SnPtTe in Pca21 | r²SCAN+rVV10 | shear modulus: 62 GPa | Young's modulus: 157 GPa
AlCo6Mn5 in P-3m1 | DFT-r2SCAN | density: 7.95 g/cm³ | energy above competing phases: 52 meV/atom | cohesive energy: 4.20 eV/atom | states at Fermi level: 0.54 per eV per atom
La3Bi2Te in Immm | r²SCAN+rVV10 | volume: 35 Å³/atom
V7AuCu16Cs8Se32 in P1 | r²SCAN+rVV10 | volume: 26 Å³/atom
Bi5InHg2 in Cm | r²SCAN+rVV10 | bulk modulus: 38 GPa
Ru3ThB2 in P6/mmm | DFT-r2SCAN | magnetic moment: 0.0 μB/atom
M'-type TaYO4 | DFT-r2SCAN | density: 7.53 g/cm³ | energy above competing phases: -67 meV/atom | cohesive energy: 7.47 eV/atom [expt.: TaYO4 (M' monoclinic, P2/c): density 7.55 g/cm³ (lightly doped phosphor)]
BiRbO2 in C2/c | DFT-r2SCAN | volume: 21 Å³/atom
WScN2 in P-1 | DFT-HSE06 | theoretical band gap: 0.7 eV
MgAl2SiN4 in I-42m | DFT-HSE06 | theoretical band gap: 4.5 eV
Ca6N3HCl2 in P-3m1 | r²SCAN+rVV10 | shear modulus: 44 GPa | Young's modulus: 108 GPa
ZnCd2Se2S in Cmc21 | r²SCAN+rVV10 | formation energy: -0.8 eV/atom
CrSc3O6 in R-3 | DFT-r2SCAN | energy of a vacancy of O in a face: 4.24 eV
Bi2TeS2 in R3m | r²SCAN, over all directions | electron effective mass: 0.29 m_e
corundum-type Ta2Mg4O9, neutral oxygen vacancy | DFT-r2SCAN | change of the net moment by a vacancy: 0.00 μB
MoP2O7 in Pa-3 | r²SCAN+U | volume: 14 Å³/atom [expt.: volume 12.53 Å³/atom (diffraction)]